{"formula": "YScTa2O8", "sg": "C2", "case": "+1.5% biaxial strain in the (001) plane, other dimensions held", "xc": "PBE", "nearest-neighbor distance averaged over all atoms [Å]": 1.973, "minimum first-shell distance around O [Å]": 1.892, "largest O–ligand distance in the first coordination shell [Å]": 1.977}
{"formula": "BaGaBO3F2", "sg": "P63/m", "xc": "SevenNet-l3i5+D3(BJ) (machine-learned potential)", "E_form [eV/atom]": -2.88}
{"formula": "orthorhombic TiTaSiGe", "sg": "#25", "xc": "PBEsol", "average volume per atom [Å³/atom]": 15.5}
{"formula": "InScAsCl", "sg": "R3m", "xc": "rev-vdW-DF2", "E_form [eV/atom]": -0.93}
{"formula": "orthorhombic Ru2NiAl3", "sg": "#65", "case": "-1.5% isotropic strain within the (001) plane", "xc": "SevenNet-l3i5 (machine-learned potential)", "average volume per atom [Å³/atom]": 13.1}
{"formula": "BN", "sg": "Fmm2", "case": "-2% uniaxial strain along [010]", "xc": "rev-vdW-DF2", "lowest zone-center optical phonon frequency (negative if imaginary) [cm^-1]": 740.4}
{"formula": "orthorhombic WMo2CoB3", "sg": "#63", "xc": "PBE", "maximum spin magnetic moment on a single atom [μ_B]": 0.000}
{"formula": "monoclinic NaFeSn2O6", "sg": "#15", "case": "ISPIN = 1", "xc": "PBE", "remark": "doubtful: it includes the strain energy of another functional's geometry", "energy difference E − E(FM start) [meV per Fe atom]": 1065}
{"formula": "tetragonal ordered In0.5Ga0.5N", "sg": "#115", "xc": "LDA", "harmonic mean of the directional hole effective masses [m₀]": 0.168}
{"formula": "trigonal VSe2", "sg": "#164", "xc": "PBEsol", "remark": "not the ground state; doubtful", "net spin moment [μB per atom]": 0.00}
{"formula": "AlNiCu", "sg": "P3m1", "xc": "PBEsol", "crystal density [g/cm³]": 6.846, "nearest-neighbor distance averaged over all atoms [Å]": 2.458, "lattice parameter along the a axis [Å]": 2.649, "c-axis length [Å]": 5.956, "mean distance between the aluminum site and the 12 closest atoms [Å]": 2.576}
{"formula": "orthorhombic RuPtPdNi", "sg": "#47", "case": "using the FePtPdNi cell parameters", "xc": "PBEsol", "nearest-neighbor distance averaged over all atoms [Å]": 2.619, "mean distance between the ruthenium site and the 12 closest atoms [Å]": 2.644}
{"formula": "W2MoReS8", "sg": "P3m1", "case": "+1.6% biaxial strain in the (11-20) plane", "xc": "PBE+D3(BJ)", "lattice parameter along the a axis [Å]": 3.184, "c-axis length [Å]": 24.43, "crystal density [g/cm³]": 7.085, "nearest-neighbor distance averaged over all atoms [Å]": 2.403, "minimum first-shell distance around Re [Å]": 2.390, "largest Re–ligand distance in the first coordination shell [Å]": 2.402}
{"formula": "monoclinic Hg4SbB3O10", "sg": "#8", "xc": "HSE06@PBE", "calculated E_gap [eV]": 2.65}
{"formula": "NbMoNi6", "sg": "P-6m2", "xc": "r²SCAN", "crystal density [g/cm³]": 9.511, "nearest-neighbor distance averaged over all atoms [Å]": 2.502, "lattice parameter along the a axis [Å]": 5.057, "c-axis length [Å]": 4.266, "mean distance between the nickel site and the 12 closest atoms [Å]": 2.555}
{"formula": "Pt2Ni2GeSi3", "sg": "Pm", "xc": "SCAN", "remark": "doubtful: it includes the strain energy of another functional's geometry", "E_form [eV/atom]": -0.63}
{"formula": "SnSTe", "case": "isolated sheet, using the MoSTe cell parameters", "xc": "HSE06", "calculated E_gap [eV]": 0.00}
{"formula": "orthorhombic TiNiGe2", "sg": "#31", "case": "-0.75% [100] uniaxial strain", "xc": "PBEsol", "average volume per atom [Å³/atom]": 14.3}
{"formula": "rock-salt AlN", "observed": "AlN (P63mc): electronic permittivity = 4.6, refractive index = 2.15 (infrared)", "xc": "PBEsol", "mean electronic dielectric constant ε∞": 5.087, "static refractive index n(0) averaged over directions": 2.255, "birefringence n∥ − n⊥ relative to the optic axis": 0.000}
{"formula": "orthorhombic ordered Sr0.5Ca0.5RuO3", "sg": "#44", "case": "+0.75% [100] uniaxial strain", "xc": "r²SCAN", "density of states N(E) averaged over approximately EF ± 0.2 eV [states/eV per atom]": 0.282, "near-EF spin polarization [%]": -99.88, "maximum spin magnetic moment on a single atom [μ_B]": 1.437, "strain energy [meV/atom]": 0.349, "uniaxial stress (tension positive) [GPa]": 1.517}
{"formula": "monoclinic LuScGaAlO6", "sg": "#8", "xc": "MACE-MPA-0 (machine-learned potential)", "lowest zone-center optical phonon frequency (negative if imaginary) [cm^-1]": 97.73}
{"formula": "rhombohedral ZrSi3O8", "sg": "#160", "case": "under 1 GPa pressure", "xc": "PET-OMAD-S+D3(BJ) (machine-learned potential)", "average volume per atom [Å³/atom]": 19.6}
{"formula": "hexagonal WReS4", "sg": "#187", "xc": "r²SCAN", "density of states N(E) averaged over approximately EF ± 0.2 eV [states/eV per atom]": 0.378, "near-EF spin polarization [%]": 71.69, "maximum spin magnetic moment on a single atom [μ_B]": 0.806}
{"formula": "tetragonal SiS2", "case": "+0.75% isotropic strain within the (001) plane", "observed": "unstrained SiS2 (I-42d): volume = 21.34 Å³/atom (diffraction)", "xc": "PBE+D3(BJ)", "average volume per atom [Å³/atom]": 21.1}